C5H14AsNO4 (P21): theory against experiment

### Volume
| source | value | notes |
|---|---|---|
| lab | 9.00 Å³/atom | 293 K, diffraction |
| r²SCAN+rVV10 | 8.32 Å³/atom | calculated |